First-principles data

DFT-r2SCAN run on La₂NiO₃F₂ in Cccm finished: mean atomic volume = 13.2 Å^3/atom
DFT-r2SCAN run on Li₆Mo₂O₉ in R3̄m finished: magnetic moment per atom = 0.00 μB per atom
DFT-r2SCAN run on Gd₃(BO₃)S₃ in P1̄ finished: mean atomic volume = 16.9 Å^3/atom; vs experiment: volume 16.86 Å³/atom (293 K, diffraction)
DD-r²SCANH with spin-orbit coupling run on Lu₄B₂O₉ in P2₁/m finished: computed bandgap energy = 7.30 eV
DFT-r2SCAN run on ScInS₃ in C2/m finished: volumetric mass density = 3.84 g/cm³, energy above the convex hull of competing phases = 61 meV atom⁻¹, crystal binding energy relative to isolated atoms = 4.48 eV/atom
r²SCAN+U run on Y₄Fe₃O₁₂ in C2 finished: formation energy = -2.70 eV/atom
DFT-r2SCAN run on ZrFe2P2 in Pnma, no spin finished: shear modulus of elasticity = 148 GPa, Young's modulus E = 363 GPa
r²SCAN+U run on CuNiO₂ in C2 finished: volumetric mass density = 6.75 g/cm³, energy above the convex hull of competing phases = 49 meV atom⁻¹
r²SCAN+rVV10 run on RaTiS₃ in Cmc2₁ finished: volumetric mass density = 5.16 g/cm³, energy above the convex hull of competing phases = -44 meV atom⁻¹, crystal binding energy relative to isolated atoms = 5.13 eV/atom
DFT-PBE run on ordered Cs₀.₅K₀.₅Cl in R3̄m finished: mean atomic volume = 38.1 Å^3/atom
rev-vdW-DF2 run on NaNbOCl₄ in P1 finished: volumetric mass density = 2.73 g/cm³, energy above the convex hull of competing phases = 18 meV atom⁻¹
r²SCAN+rVV10 run on Rb₃Y₃Te₂S₄ in P3̄m1 finished: volumetric mass density = 4.19 g/cm³, energy above the convex hull of competing phases = 36 meV atom⁻¹, crystal binding energy relative to isolated atoms = 4.71 eV/atom
r²SCAN+rVV10 run on CsYS₂ in R3̄m finished: magnetic moment per atom = 0.00 μB per atom
DFT-PBE run on Pt₂Al in Pnma finished: mean atomic volume = 14.9 Å^3/atom
r²SCAN+U run on CuCoF6 in C2/c finished: computed Eg^dir = 1.78 eV
r²SCAN, on the structure from r²SCAN, of the electrons alone, at long wavelengths run on Mg2TaN3 in C2/m finished: r2SCAN refractive index = 2.703, Δn (r2SCAN) = 0.362